Simulation summary

We ran HSE06 hybrid DFT on Mg₂Se₄Sn (Cmmm) and found that its calculated energy gap is 1.11 eV.
We ran r2SCAN meta-GGA on the (011) surface of MgPd8Sb2 (Immm) and found that its work function φ is 4.56 eV.
When Ba₉Sb₂Te₆ (R3̄) is calculated with r2SCAN+rVV10, the K0 is 26 GPa.
We ran r2SCAN+rVV10 on As₂Cd₂Sr (P3̄m1) and found that its elastic shear modulus is 33 GPa and its E-modulus is 82 GPa.
When O₂₀Sn₃Ta₇ (C2/c) is calculated with r2SCAN meta-GGA, the ρ_calc is 8.21 g/cm^3, the decomposition energy (negative if stable) is 67 meV per atom, the energy of cohesion is 6.79 eV per atom and the total DOS at the Fermi energy is 0.17 per eV per atom.
We ran r2SCAN meta-GGA on Ta3Co4Be7Si (Fm-3m) and found that its mean atomic volume is 10.7 Å3/atom.
When MgNa₂Nb₄O₈ (P2/m) is calculated with HSE06 hybrid DFT, the calculated minimum vertical gap between the valence and conduction bands is 2.31 eV and the calculated energy gap including spin-orbit interaction is 2.17 eV.
When Hᵢ in Ruddlesden–Popper O₇Sn₂Sr₃ (Cmc2₁) is calculated with the study of a defect in HSE06 (on r2SCAN's structures), the EC − ED of interstitial hydrogen (HSE06) is 0.32 eV, the acceptor transition level of the defect above the valence band maximum (HSE06) is 3.79 eV and the HSE06-calculated depth ΔE of the deepest defect level from the closer of Ec and Ev is 0.32 eV.
We ran learned potential, on a structure that it relaxed and DFT didn't on the (001) surface plane of Ga₂Hf₂Os₃ (I4/mmm) (slab: large) and found that its CO adsorption energy from a machine learning potential (structure relaxed with that potential, not DFT) is -0.63 eV.
When lithium peroxide (P6̄2m) is calculated with r2SCAN meta-GGA, the mean atomic volume is 8.0 Å3/atom. Experimentally, Li2O2 (P63/mmc) has a volume of 8.47 Å³/atom (diffraction).
When CaCdF₆Tl₂ (Pmma) is calculated with r2SCAN+rVV10, the calculated energy gap is 3.73 eV.
When the (101) surface plane of Pt₂TiZn (P4/mmm) is calculated with r2SCAN meta-GGA, the work function φ is 3.94 eV.